DFT results

| Crystal | Symmetry | Case | Functional | Remark | Result | experiment |
|---|---|---|---|---|---|---|
| rock-salt AgCl | Fm-3m | - | vdW-DF2 | - | VRH Poisson's ratio 0.408; polycrystalline longitudinal elastic wave velocity v_l 3.503 km s⁻¹; speed of sound (shear waves, polycrystal) 1.381 km s⁻¹; Θ_D (elastic) 162.0 K | Poisson's ratio = 0.415 (rock salt, 293 K, Hill average of single-crystal constants, ultrasonic pulse), longitudinal speed of sound = 3.132 km/s (rock salt, 293 K, Hill average of single-crystal constants, ultrasonic pulse), transverse speed of sound = 1.206 km/s (rock salt, 300 K, Hill average of single-crystal constants, ultrasonic pulse), Debye temperature = 180 K (calorimetric, fit at T near theta/2) |
| MgY | Pm-3m | on the lattice of MgLa | BLYP | doubtful | VRH Poisson's ratio 0.228 | - |
| Li2ZnSn | F-43m | - | DFT (PBEsol) | - | VRH Poisson's ratio 0.251; polycrystalline longitudinal elastic wave velocity v_l 4.159 km s⁻¹; speed of sound (shear waves, polycrystal) 2.398 km s⁻¹; Θ_D (elastic) 310.9 K | - |
| Sr2CuSb | Fm-3m | at the lattice parameters of Sr2AuSb | DFT (PBEsol) | - | VRH Poisson's ratio 0.234; polycrystalline longitudinal elastic wave velocity v_l 3.590 km s⁻¹; speed of sound (shear waves, polycrystal) 2.117 km s⁻¹; Θ_D (elastic) 226.8 K | - |
| Ni4CuIn | F-43m | - | DFT (PBEsol) | - | VRH Poisson's ratio 0.350; polycrystalline longitudinal elastic wave velocity v_l 5.265 km s⁻¹; speed of sound (shear waves, polycrystal) 2.526 km s⁻¹; Θ_D (elastic) 367.2 K | - |
| A15 V3Au | - | - | DFT (PBEsol) | - | VRH Poisson's ratio 0.340; polycrystalline longitudinal elastic wave velocity v_l 5.467 km s⁻¹; speed of sound (shear waves, polycrystal) 2.692 km s⁻¹; Θ_D (elastic) 374.3 K | - |
| Zr3GaC | Pm-3m | - | HSE06 hybrid DFT | - | VRH Poisson's ratio 0.256; polycrystalline longitudinal elastic wave velocity v_l 6.338 km s⁻¹; speed of sound (shear waves, polycrystal) 3.632 km s⁻¹; Θ_D (elastic) 458.1 K | - |
| MnCoAl4O8 | F-43m | - | DFT (PBEsol) | not the ground state | VRH Poisson's ratio 0.312; polycrystalline longitudinal elastic wave velocity v_l 8.545 km s⁻¹; speed of sound (shear waves, polycrystal) 4.468 km s⁻¹; Θ_D (elastic) 699.5 K | - |
| rock-salt SrO | - | - | r2SCAN meta-GGA | - | VRH Poisson's ratio 0.236; polycrystalline longitudinal elastic wave velocity v_l 5.902 km s⁻¹; speed of sound (shear waves, polycrystal) 3.469 km s⁻¹; Θ_D (elastic) 442.9 K | Poisson's ratio = 0.235 (isotropic average of measured elastic constants), longitudinal speed of sound = 5.674 km/s (300 K, Hill average of single-crystal elastic constants), transverse speed of sound = 3.49 km/s (240 K, Hill average of single-crystal elastic constants), Debye temperature = 438.1 K (rock salt, 298 K, from elastic constants, Hill average of single-crystal elastic constants, ultrasonic pulse) |
| CoNi2Zn | P4/mmm | - | r2SCAN+rVV10 | doubtful: it relaxed to a cell whose proportions differ from the given one's by over 8% | VRH Poisson's ratio 0.336 | - |
| TaMo | Fd-3m | - | HSE06 hybrid DFT | - | VRH Poisson's ratio 0.411; polycrystalline longitudinal elastic wave velocity v_l 4.713 km s⁻¹; speed of sound (shear waves, polycrystal) 1.835 km s⁻¹; Θ_D (elastic) 243.2 K | - |
| CuCl | F-43m | on the lattice of CuBr | GFN1-xTB (tight binding) | - | VRH Poisson's ratio 0.254; polycrystalline longitudinal elastic wave velocity v_l 3.891 km s⁻¹; speed of sound (shear waves, polycrystal) 2.234 km s⁻¹; Θ_D (elastic) 254.3 K | unstrained CuCl (F-43m): Debye temperature = 179 K; unstrained CuCl (zincblende, F-43m): Poisson's ratio = 0.396 (Hill average from single-crystal stiffnesses, ultrasonic pulse), longitudinal speed of sound = 3.512 km/s (Hill average from single-crystal stiffnesses, ultrasonic pulse), transverse speed of sound = 1.456 km/s (Hill average from single-crystal stiffnesses, ultrasonic pulse) |
| Rh7Au | Fm-3m | - | HSE12s | - | VRH Poisson's ratio 0.308; polycrystalline longitudinal elastic wave velocity v_l 5.572 km s⁻¹; speed of sound (shear waves, polycrystal) 2.937 km s⁻¹; Θ_D (elastic) 406.8 K | - |
| SrGeBr6 | Fm-3m | - | r2SCAN meta-GGA | - | VRH Poisson's ratio 0.359 | - |
| Cs2ThI6 | Fm-3m | - | DFT (PBEsol) | - | VRH Poisson's ratio 0.287; polycrystalline longitudinal elastic wave velocity v_l 1.850 km s⁻¹; speed of sound (shear waves, polycrystal) 1.012 km s⁻¹; Θ_D (elastic) 93.30 K | - |
| LiMgPtSb | F-43m | - | r2SCAN meta-GGA | - | VRH Poisson's ratio 0.340; polycrystalline longitudinal elastic wave velocity v_l 4.044 km s⁻¹; speed of sound (shear waves, polycrystal) 1.990 km s⁻¹; Θ_D (elastic) 258.6 K | - |